{"formula": "Y3TaO7 (yttrium tantalum oxide)", "sg": "Cmcm, No. 63", "case": "molybdenum dopant on a tantalum site (Mo_Ta), 1 in 4", "xc": "r2SCAN", "a-axis length [Å]": 7.398, "lattice constant b [Å]": 10.47, "lattice parameter c [Å]": 7.458, "mean distance between the dopant and its 6 nearest neighbours [Å]": 1.965, "relative variation of the volume per atom [%]": -0.348}
{"formula": "Hf2Ge (hafnium germanide)", "sg": "I4/mcm, No. 140", "case": "bismuth dopant on a germanium site (Bi_Ge), 1 in 8", "xc": "r2SCAN", "a-axis length [Å]": 6.648, "lattice parameter c [Å]": 5.350, "mean distance between the dopant and its 10 nearest neighbours [Å]": 2.902, "relative variation of the volume per atom [%]": 2.643}
{"formula": "Ni2AlP", "sg": "P21/c", "xc": "r2SCAN", "a-axis length [Å]": 6.920, "lattice constant b [Å]": 5.439, "lattice parameter c [Å]": 5.185, "theoretical density [g/cm^3]": 5.968, "average nearest-neighbor distance ⟨dNN⟩ [Å]": 2.258, "β (conventional cell) [°]": 90.89}
{"formula": "TaNb2AlB8 (tantalum niobium aluminum boride)", "sg": "P6/mmm, No. 191", "case": "sulfur dopant on a boron site (S_B) (site 2 of 2), 1 in 32", "xc": "r2SCAN", "a-axis length [Å]": 3.070, "lattice parameter c [Å]": 13.85, "mean distance between the dopant and its 3 nearest neighbours [Å]": 2.013, "relative variation of the volume per atom [%]": 3.966}
{"formula": "Ga3AlSb4", "sg": "Pm", "case": "In substituting for Al, 1 in 4", "xc": "r2SCAN", "a-axis length [Å]": 7.170, "lattice constant b [Å]": 4.344, "lattice parameter c [Å]": 7.529, "mean distance between the dopant and its 4 nearest neighbours [Å]": 2.797, "relative variation of the volume per atom [%]": 1.139}
{"formula": "Cu2HgGeS3Se", "sg": "Cm, No. 8", "case": "indium dopant on a mercury site (In_Hg), 1 in 4", "xc": "r2SCAN", "a-axis length [Å]": 7.924, "lattice constant b [Å]": 7.936, "lattice parameter c [Å]": 6.602, "mean distance between the dopant and its 4 nearest neighbours [Å]": 2.569, "relative variation of the volume per atom [%]": 0.863}
{"formula": "D022 titanium trialuminide", "case": "molybdenum dopant on a titanium site (Mo_Ti), 1 in 9", "xc": "r2SCAN", "a-axis length [Å]": 3.815, "lattice parameter c [Å]": 8.534, "mean distance between the dopant and its 12 nearest neighbours [Å]": 2.805, "relative variation of the volume per atom [%]": -0.764}
{"formula": "Nb2CoSi2 (niobium cobalt silicide)", "sg": "C2/m, No. 12", "case": "iron dopant on a cobalt site (Fe_Co), 1 in 6", "xc": "r2SCAN", "a-axis length [Å]": 9.684, "lattice constant b [Å]": 3.668, "lattice parameter c [Å]": 9.082, "mean distance between the dopant and its 4 nearest neighbours [Å]": 2.235, "relative variation of the volume per atom [%]": 0.092}
{"formula": "24R-SiC", "sg": "R3m", "case": "W substituting for Si (site 4 of 8), 12.5% W", "xc": "r2SCAN", "a-axis length [Å]": 3.087, "lattice parameter c [Å]": 62.09, "mean distance between the dopant and its 4 nearest neighbours [Å]": 2.047, "relative variation of the volume per atom [%]": 3.282}
{"formula": "Au-Ag-In-Sn compound Au2AgIn2Sn", "sg": "P-4m2, No. 115", "case": "bismuth dopant on a tin site (Bi_Sn), 1 in 4", "xc": "r2SCAN", "a-axis length [Å]": 4.672, "lattice parameter c [Å]": 6.432, "mean distance between the dopant and its 10 nearest neighbours [Å]": 3.131, "relative variation of the volume per atom [%]": 1.027}
{"formula": "Y-Ru-Co compound Y2RuCo", "sg": "P4/mmm, No. 123", "case": "manganese dopant on a cobalt site (Mn_Co), 1 in 8", "xc": "r2SCAN", "remark": "doubtful: the cells may be in different spin or electronic states, so their differences needn't come from the stated change", "a-axis length [Å]": 4.813, "lattice parameter c [Å]": 3.397, "mean distance between the dopant and its 8 nearest neighbours [Å]": 3.015, "relative variation of the volume per atom [%]": 3.336}
{"formula": "In5AlAs3Sb3", "sg": "Pm, No. 6", "xc": "r2SCAN", "a-axis length [Å]": 7.682, "lattice constant b [Å]": 4.421, "lattice parameter c [Å]": 10.85}
{"formula": "ordered Ga0.875Al0.125Te0.5Se0.5", "sg": "P3m1, No. 156", "case": "silicon dopant on a gallium site (Si_Ga) (site 5 of 7), 1 in 21", "xc": "r2SCAN+D3(BJ)", "a-axis length [Å]": 3.916, "lattice parameter c [Å]": 32.92, "mean distance between the dopant and its 4 nearest neighbours [Å]": 2.539, "relative variation of the volume per atom [%]": -0.711}
{"formula": "V4InC2As", "sg": "P-6m2", "xc": "r2SCAN", "a-axis length [Å]": 3.055, "lattice parameter c [Å]": 12.39}
{"formula": "Ni2B", "sg": "I4/mcm", "case": "Al substituting for B, 25% Al", "xc": "r2SCAN", "a-axis length [Å]": 5.069, "lattice parameter c [Å]": 4.353, "mean distance between the dopant and its 10 nearest neighbours [Å]": 2.270, "relative variation of the volume per atom [%]": 9.334}
{"formula": "La3Au3Bi4", "sg": "I-43d", "xc": "r2SCAN", "a-axis length [Å]": 10.39}
{"formula": "Ba2MgAsSb", "sg": "Cmc21, No. 36", "xc": "HSE06", "a-axis length [Å]": 4.784, "lattice constant b [Å]": 18.30, "lattice parameter c [Å]": 8.072, "theoretical density [g/cm^3]": 4.659, "average nearest-neighbor distance ⟨dNN⟩ [Å]": 3.052, "shortest interatomic distance [Å]": 2.832}
{"formula": "Fe2Pt9Au", "sg": "P4/mmm", "case": "Ni substituting for Pt (site 3 of 4), 1 in 36", "xc": "r2SCAN", "a-axis length [Å]": 3.904, "lattice parameter c [Å]": 11.79, "mean distance between the dopant and its 12 nearest neighbours [Å]": 2.693, "relative variation of the volume per atom [%]": -0.559}
{"formula": "TaMoS3Se", "sg": "Cm, No. 8", "case": "chlorine dopant on a sulfur site (Cl_S) (site 1 of 3), 1 in 18", "xc": "r2SCAN+D3(BJ)", "a-axis length [Å]": 12.44, "lattice constant b [Å]": 3.285, "lattice parameter c [Å]": 5.696, "mean distance between the dopant and its 3 nearest neighbours [Å]": 2.506, "relative variation of the volume per atom [%]": 0.189}
{"formula": "Au4InSi (gold indium silicide)", "sg": "P-1, No. 2", "xc": "PBEsol", "a-axis length [Å]": 4.484, "lattice constant b [Å]": 6.622, "lattice parameter c [Å]": 7.716, "theoretical density [g/cm^3]": 13.90, "average nearest-neighbor distance ⟨dNN⟩ [Å]": 2.534, "shortest interatomic distance [Å]": 2.434}
{"formula": "ω-tungsten diboride", "case": "lithium dopant on a tungsten site (Li_W), 1 in 16", "xc": "r2SCAN", "a-axis length [Å]": 3.006, "lattice parameter c [Å]": 13.94, "mean distance between the dopant and its 10 nearest neighbours [Å]": 2.322, "relative variation of the volume per atom [%]": -0.403}
{"formula": "ordered Ge4RuAs0.5P3.5", "sg": "P1, No. 1", "case": "close pair", "xc": "HSE06", "a-axis length [Å]": 8.913, "lattice constant b [Å]": 9.473, "lattice parameter c [Å]": 9.833, "minimum distance between the two arsenic atoms [Å]": 3.379}
{"formula": "UCo4B (uranium cobalt boride)", "sg": "P6/mmm, No. 191", "xc": "PBEsol", "remark": "doubtful", "a-axis length [Å]": 4.799, "lattice parameter c [Å]": 6.852}
{"formula": "Cs2PdI2Br4", "sg": "I4/mmm, No. 139", "xc": "r2SCAN", "a-axis length [Å]": 8.567, "lattice parameter c [Å]": 9.028, "expt.": "a = 8.49, c = 9.085 Å (diffraction)"}